DFT results

r²SCAN run on orthorhombic Al2In3Sb2As3 [No. 44] finished: atomic volume = 29 Å³/atom
CAM-B3LYP run on tetragonal Al7PSb6 [No. 119] (remark: doubtful: the k-mesh, or the interpolation on it, may be too coarse) finished: calculated energy gap = 6.0 eV
MACE-MPA-0 (machine-learned potential) run on Al3GaN4 [P3m1] (remark: without LO-TO splitting) finished: highest phonon wavenumber at q = 0 (without LO–TO splitting) = 823 cm-1
HSE06 run on tetragonal SiGeS4 [No. 82], (100) in-plane biaxial strain of -2% finished: m_e* = 0.95 m₀
TPSS run on rhombohedral Pb4SiC5 [No. 160] finished: electronic density of states near the Fermi level (within about 0.2 eV) = 0.384 states/eV per atom
HSE06 run on monoclinic HoNaO2 [No. 12], P2/m site ordering, fraction of unlike pairs = 50% finished: total magnetic moment per atom = 1.0 μB/atom
r²SCAN run on NaLi2AgI4 [I-4] finished: calculated energy gap = 3.7 eV
GGA-PBEsol run on trigonal Ti2LuYO6 [No. 164] finished: atomic volume = 12 Å³/atom
rev-vdW-DF2 run on N [C2/c], at 2 GPa finished: calculated direct band gap = 6.827 eV [observed: N2 (Pa-3): optical gap = 8.5 eV (film, 6 K, VUV absorption)]
PET-OMAD-S (machine-learned potential) run on rock salt CaO, uniaxial strain ε = -1.2% along [110] finished: atomic volume = 13 Å³/atom [observed: unstrained CaO (Fm-3m): volume = 13.94 Å³/atom (298 K, diffraction)]
HSEsol run on MgNi2O4 [Fd-3m] finished: highest spin magnetic moment among all atomic sites = 1.143 μ_B
GGA-PBEsol run on hexagonal Ga4SiC4 [No. 186] (remark: without LO-TO splitting) finished: highest phonon wavenumber at q = 0 (without LO–TO splitting) = 804 cm-1
GGA-PBEsol run on tetragonal Al2RhFe [No. 123] finished: elastic stiffness c12 = 143.8 GPa, elastic stiffness c13 = 133.5 GPa, elastic stiffness c33 = 346.6 GPa, elastic stiffness c44 = 134.9 GPa, highest spin magnetic moment among all atomic sites = 0.450 μ_B, Poisson's ratio (Voigt–Reuss–Hill average) = 0.255
PET-MAD-S 1.6 (machine-learned potential) run on rhombohedral Cd4SSe2Te [No. 160] finished: heat of formation = -0.6 eV atom⁻¹
GGA-PBEsol run on cubic RuMg2H6 [No. 225], uniaxial strain ε = +1% along [111] finished: calculated direct band gap = 2.992 eV
RPA@r²SCAN run on tetragonal GeSi5C6 [No. 115] finished: heat of formation = -0.2 eV atom⁻¹
LAK run on rhombohedral Zr2Nb2CN3 [No. 166] finished: heat of formation = -1.2 eV atom⁻¹
HSE06 run on SrCaPd2Sn4Si2 [C2] finished: electronic density of states near the Fermi level (within about 0.2 eV) = 0.291 states/eV per atom
PET-OMAD-S (machine-learned potential) run on cubic CoCa8 [No. 225], uniaxial strain ε = +1.5% along [110] finished: E_strained − E_unstrained = 0.774 meV/atom, uniaxial stress (+ tensile, − compressive) = 0.423 GPa
HSE06 run on orthorhombic In6AsS4 [No. 63] (remark: doubtful: it includes the strain energy of another functional's geometry) finished: heat of formation = -0.4 eV atom⁻¹
GGA-PBEsol run on cubic PtCoMnMg [No. 216] finished: lowest zone-centre optic mode frequency (negative when imaginary) = 164.7 cm-1
GGA-PBEsol run on orthorhombic Ca2SiTe4 [No. 74], Imma site ordering, fraction of unlike pairs = 46% finished: electronic density of states near the Fermi level (within about 0.4 eV) = 0.436 states/eV per atom, relative energy vs. Cmmm ordering = 121.7 meV/atom
AM05 run on Mn4Ru8SbAs3 [Pm-3m], -2.25% uniaxial strain along [001] finished: electronic density of states near the Fermi level (within about 0.4 eV) = 0.621 states/eV per atom, spin polarisation near the Fermi level = 70.47 %, highest spin magnetic moment among all atomic sites = 3.344 μ_B
r²SCAN run on CsYS2 [R-3m] finished: hole eff. mass (directional harmonic avg.) = 0.620 m₀
rev-vdW-DF2 run on trigonal W3NbS3Se5 [No. 156] finished: heat of formation = -0.8 eV atom⁻¹
r²SCAN run on Co2Pt2NiAl [C2/m], +1.5% uniaxial strain along [001] (remark: doubtful: the cells may be in different spin or electronic states, so their differences needn't come from the stated change) finished: total magnetic moment per atom = 0.7 μB/atom
PET-OMat-S (machine-learned potential) run on rhombohedral BiCsSSe [No. 160], (0001) in-plane biaxial strain of -0.8% finished: atomic volume = 33 Å³/atom
MACE-MPA-0+D3(BJ) (machine-learned potential) run on hexagonal ZrMgTe2 [No. 194] finished: B_0 = 74 GPa
BEEF-vdW run on rhombohedral ZrBaN2 [No. 166] finished: lowest zone-centre optic mode frequency (negative when imaginary) = -121.5 cm-1
r²SCAN run on orthorhombic AuCu5Co4Hf6 [No. 38], uniaxial strain ε = -2.4% along [001] finished: lattice constant a = 6.420 Å, length of lattice vector b = 11.72 Å, lattice parameter c = 6.532 Å, D_calc = 12.30 g/cm3, average distance from each atom to its closest neighbor = 2.547 Å, smallest first-neighbour distance of hafnium = 2.546 Å
r²SCAN run on Nb6NiGa [Pm-3] finished: atomic volume = 17 Å³/atom
HSE12s run on orthorhombic Ni4CoMn2 [No. 44] finished: electronic density of states near the Fermi level (within about 0.2 eV) = 0.273 states/eV per atom, spin polarisation near the Fermi level = -32.95 %, highest spin magnetic moment among all atomic sites = 4.000 μ_B